Calculated properties

r²SCAN gives AuTh2Sb3 (space group P-4m2, no. 115) a volume of 29 Å³/atom.

r²SCAN gives InAg2Ti2 (space group I4/mmm, no. 139) a volume of 18 Å³/atom.

r²SCAN+D4 predicts that Bi2PoTe2 (space group P-3m1, no. 164) has a volume of 37 Å³/atom.

r²SCAN+rVV10 gives TaSbO4 (space group C2/c, no. 15) a volume of 13 Å³/atom. In experiments on TaSbO4 (Pnna), the volume is 13.37 Å³/atom (diffraction).